Simulation summary

Ba2LaNbO6 in C2/m, -1.5% (010) biaxial strain | PET-OMat-S (machine-learned potential) | volume: 16.4 Å³ per atom; vs experiment: unstrained Ba2LaNbO6 (C2/m): volume = 16.10 Å³/atom (diffraction)